Computed values

Q: What does HSE06 give for ZrSrGe$_2$O$_7$ (No. 5)?
A: The theoretical E$_g$ is 5.81 eV.

Q: What does GW (G0W0@HSE06) give for AlInAsSb (No. 25) (biaxially strained by -3.6% in the (100) plane)?
A: The theoretical E$_g$ is 1.18 eV.

Q: What does CAM-B3LYP give for Ba2AlTaO6 (Fm-3m) (+1.5% uniaxial strain along [001])?
A: The theoretical E$_g$ is 8.27 eV.

Q: What does HSE06 give for HgCs$_2$ClBr$_3$ (No. 71)?
A: The theoretical E$_g$ is 2.18 eV.

Task: estimate the HSE06 result for IrRuTiCd (No. 44).
Answer: theoretical E$_g$ 0.00 eV

Q: What does HSE06 give for TiPdGe (P-62m) (+1% uniaxial strain along [11-20])?
A: The theoretical E$_g$ is 0.00 eV.

Task: estimate the M06-SX result for NbLiO$_2$ (No. 160).
Answer: theoretical E$_g$ 2.75 eV

Q: What does DD-PBE0+SOC give for Lu$_4$PbBaO$_8$ (No. 38) (biaxially strained by +3% in the (001) plane)?
A: The theoretical E$_g$ is 4.42 eV.

Q: What does PBEsol+SOC give for In$_2$V$_3$TiC$_2$ (No. 156)?
A: The theoretical E$_g$ is 0.00 eV.

Q: What does LDA give for Y$_2$InScN$_4$ (No. 8)?
A: The theoretical E$_g$ is 0.86 eV.

Task: estimate the HISS result for CaBa$_2$B$_2$S$_6$ (No. 12).
Answer: theoretical E$_g$ 3.56 eV

Q: What does HISS give for SnIn$_2$F$_4$ (No. 139)?
A: The theoretical E$_g$ is 1.58 eV.

Task: estimate the TM result for SnS$_2$ (No. 58) (remark: doubtful: it relaxed to a cell whose proportions differ from the given one's by over 8%).
Answer: theoretical E$_g$ 0.00 eV
Experiment gives SnS2 (2H polytype, hexagonal layered, P-3m1) a band gap of 2.25 eV (single crystal, 300 K, FTIR optical absorption).

Q: What does HISS give for emplectite (BiCuS$_2$) (at 4.5 GPa)?
A: The theoretical E$_g$ is 1.53 eV.
When BiCuS2 (Pnma) at ambient pressure is measured, the band gap is 1.65 eV.

Task: estimate the M06-2X result for AlCdAsSe (No. 160).
Answer: theoretical E$_g$ 4.24 eV

Q: What does HSE06 give for In2ZrCl6 (P-3m1)?
A: The theoretical E$_g$ is 3.47 eV.

Task: estimate the HSE06 result for SnCdPbS$_3$ (No. 156) (biaxially strained by +0.75% in the (0001) plane).
Answer: theoretical E$_g$ 0.92 eV

Q: What does HSE06 give for BiLaO$_2$Se (No. 11) (uniaxial strain ε = +3% along [001])?
A: The theoretical E$_g$ is 2.96 eV.

Task: estimate the HSE06 result for AlScY$_2$S$_6$ (No. 146).
Answer: theoretical E$_g$ 2.89 eV

Q: What does r2SCAN+SOC give for Cs2MgPbSe4 (I-42m)?
A: The theoretical E$_g$ is 1.35 eV.

Task: estimate the PBEsol result for Ge (No. 63) (remark: doubtful: the gap is so narrow that the bands may be crossed or inverted).
Answer: theoretical E$_g$ 0.13 eV

Q: What does HSE06 give for Bi$_2$Ag$_2$Ba$_2$SeS$_5$ (No. 6)?
A: The theoretical E$_g$ is 1.92 eV.

Task: estimate the PBEsol result for HfSr$_2$Se$_4$ (No. 139) (keeping the Ba$_2$HfSe$_4$ lattice).
Answer: theoretical E$_g$ 0.33 eV

Task: estimate the PBEsol+SOC result for IrCu$_2$Ti (No. 225).
Answer: theoretical E$_g$ 0.00 eV

Task: estimate the DD-r2SCANH result for antifluorite Mg$_2$C (+3% (001) biaxial strain, out-of-plane dimension fixed).
Answer: theoretical E$_g$ 1.50 eV

Q: What does HISS give for CrRb$_2$Cl$_4$ (No. 139) (remark: doubtful)?
A: The theoretical E$_g$ is 2.50 eV.

Q: What does HSE06 give for Zr2CuAl (I4/mmm)?
A: The theoretical E$_g$ is 0.00 eV.

Q: What does AM05 give for MgCd3O4 (Pmmm)?
A: The theoretical E$_g$ is 0.00 eV.

Task: estimate the HSE06 result for SnHgAg$_2$S$_2$Se$_2$ (No. 42) (+2.4% (001) biaxial strain, out-of-plane dimension fixed).
Answer: theoretical E$_g$ 0.61 eV

Task: estimate the DD-PBE0+SOC result for Zn$_2$MgBeTe$_4$ (No. 111).
Answer: theoretical E$_g$ 2.29 eV

Task: estimate the HSE06 result for SnBi4Se7 (P-3m1).
Answer: theoretical E$_g$ 0.73 eV

Q: What does DSH give for GaRb$_3$H$_6$ (No. 225)?
A: The theoretical E$_g$ is 4.13 eV.